Calculated properties

crystal, space group, theory, volume [Å³/atom], experiment
Ni₆WZr, P6̄m2, r²SCAN, 12.1, -
Mg(BF4)2, P4/nnc, r²SCAN, 11.4, -
BaB₂F₈, P4̄n2, r²SCAN, 17.9, "BaB2F8 (C2/m): volume 12.61 Å³/atom (200 K, diffraction)"
YO, R3̄m, r²SCAN, 18.1, -
TiTaC, Pnma, r²SCAN, 13.4, -
Ta3Zn, Fm-3m, r²SCAN, 17.1, -
Ta7Pb2C6, P-3m1, r²SCAN, 14.2, -
Ti₃MnN₄, Pm3̄m, r²SCAN, 9.4, -
Ga₂ZnGeP₄, I4̄2m, r²SCAN, 20.1, -
Zn₃SiO₆, C222₁, r²SCAN, 12.4, -
Hg4InGa7O16, Pmc21, r2SCAN+rVV10, 12.0, -
Ru₆TiSi₅, Cmmm, r²SCAN, 12.6, -
AlPt₂LiO₆, R3, r²SCAN, 10.0, -
Mn₃MgTbCa₂As₃O₃, P4/nmm, r²SCAN, 16.6, -
Co₆Fe₉B₂, I4₁/amd, r²SCAN, 10.7, -
VAl₂O₄, P4₁22, r²SCAN, 9.5, -